Computed values

We ran BEEF-vdW on Hf<sub>2</sub>RuGe<sub>2</sub> in P4/mbm and found that its volume per atom is 17 A^3/atom.

When fergusonite yttrium niobate in C2/c (-1.5% isotropic strain within the (010) plane) is calculated with HSE06, the volume per atom is 12 A^3/atom. When unstrained YNbO4 (C2/c) is measured, the volume is 12.22 Å³/atom (diffraction).

We ran BEEF-vdW on In4NP3 in Pmm2 and found that its volume per atom is 24 A^3/atom.

We ran WC on SrTaNO<sub>2</sub> in P4mm and found that its volume per atom is 13 A^3/atom.

When Ta<sub>2</sub>NbGe<sub>3</sub>C<sub>6</sub> in P3m1 is calculated with MACE-MPA-0 (machine-learned potential), the volume per atom is 13 A^3/atom.

When ordered Sc<sub>0.375</sub>Ga<sub>0.125</sub>Al<sub>0.5</sub>N in Cm (-1% isotropic strain within the (010) plane) is calculated with HSE06, the volume per atom is 12 A^3/atom.

When Co<sub>2</sub>Pd<sub>3</sub>Fe in Pmm2 is calculated with AM05, the volume per atom is 13 A^3/atom.

When PdNi<sub>3</sub>B<sub>2</sub> in Fmm2 (uniaxial strain ∥ [100]: -1%) is calculated with r2SCAN, the volume per atom is 9 A^3/atom.

We ran PBEsol on Hf2TiSiC4 in P3m1 (P3m1 order with 20% unlike pairs) and found that its volume per atom is 14 A^3/atom.

When La<sub>4</sub>RuNi<sub>3</sub> in Pmm2 is calculated with HSE06 (remark: doubtful: it relaxed to a cell whose proportions differ from the given one's by over 8%), the volume per atom is 23 A^3/atom.

We ran HSE12 on ZrNi2Si2 in I4/mmm (-2% biaxial strain in the (100) plane) and found that its volume per atom is 13 A^3/atom. Experiment gives unstrained ZrNi2Si2 (I4/mmm) a volume of 13.61 Å³/atom (diffraction).

We ran r2SCAN on FePd3Pt5 in Imm2 (spins alternating (110) planes) and found that its volume per atom is 15 A^3/atom.

We ran PET-OMAD-S (machine-learned potential) on ordered Hf<sub>0.75</sub>Ti<sub>0.25</sub>P in P-6m2 (0% unlike-species pairs, P-6m2 ordering) and found that its volume per atom is 17 A^3/atom.

When Ag5F4Cl in I4/m is calculated with PET-MAD-S 1.6 (machine-learned potential), the volume per atom is 16 A^3/atom.

When ZrPt<sub>2</sub>Si<sub>2</sub> in I4/mmm is calculated with r2SCAN, the volume per atom is 16 A^3/atom.

When VZrS2Se2 in P-3m1 is calculated with rev-vdW-DF2, the volume per atom is 21 A^3/atom.

When La2NiVO6 in R-3 (at 4.5 GPa) is calculated with SevenNet-0 (machine-learned potential), the volume per atom is 12 A^3/atom.

We ran TM on TaNiGa<sub>2</sub> in P4/mmm and found that its volume per atom is 14 A^3/atom.

We ran SevenNet-0+D3(BJ) (machine-learned potential) on ordered Ga<sub>0.5</sub>Al<sub>0.5</sub>Te<sub>0.375</sub>Se<sub>0.125</sub>S<sub>0.5</sub> in P3m1 (uniaxial strain ∥ [11-20]: -3%) and found that its volume per atom is 24 A^3/atom.

When SnMo<sub>2</sub>S<sub>4</sub>Te<sub>2</sub> in P3m1 is calculated with r2SCAN+D3(BJ), the volume per atom is 22 A^3/atom.

We ran PBEsol on Zr2V2CN3 in Cmmm and found that its volume per atom is 11 A^3/atom.

We ran N12 on Sr<sub>2</sub>Pt<sub>4</sub>AgAs<sub>3</sub> in P-4m2 and found that its volume per atom is 20 A^3/atom.

When Cd₆SSeTe₄ in P3̄m1 is calculated with PBEsol, the volume per atom is 25 A^3/atom.

We ran PBEsol on Ti<sub>4</sub>C<sub>3</sub>Sb in R-3m and found that its volume per atom is 12 A^3/atom.